r2SCAN+U gives LiCoAlF6 (space group P312) a volume of 10.0 Å³ per atom.
r2SCAN+D3 gives C2NS2Cl3 (space group P-1) a volume of 19.9 Å³ per atom. As measured, C2NS2Cl3 (P212121) has a volume of 20.88 Å³/atom (173 K, diffraction).